First-principles data

Experimentally, RbMnO4 (Pnma) has a volume of 17.42 Å³/atom (diffraction). At the r2SCAN level, rubidium permanganate (RbMnO4) [#62] shows an atomic volume of 17.1 Å³ per atom. At the r²SCAN+U level, VTaCa2O6 [#2] shows an atomic volume of 11.7 Å³ per atom. According to r2SCAN, InRh2Si [#59] has an atomic volume of 16.4 Å³ per atom. At the r2SCAN level, Ca3SrN2I2 [#156] shows an atomic volume of 23.8 Å³ per atom. At the r²SCAN+rVV10 level, MgYLa2Te5 [#36] shows an atomic volume of 31.6 Å³ per atom. At the r2SCAN level, ScTi2NiIr2Al3 [Amm2] shows an atomic volume of 15.2 Å³ per atom. In the lab, HoPdSn (Pnma) shows a volume of 21.37 Å³/atom (diffraction). At the r2SCAN level, HoPdSn [P-62m] shows an atomic volume of 21.4 Å³ per atom. According to r2SCAN, CaZrAs2 [R-3m] has an atomic volume of 23.1 Å³ per atom. At the r2SCAN level, Hg2PbCs3F9 [#164] shows an atomic volume of 20.3 Å³ per atom. At the r2SCAN level, Zr2FePt9 [P4/mmm] shows an atomic volume of 15.7 Å³ per atom. According to r2SCAN, Be2YbK2F8 [#166] has an atomic volume of 12.7 Å³ per atom. At the r2SCAN level, Zn4Ag4La3 [#71] shows an atomic volume of 22.6 Å³ per atom.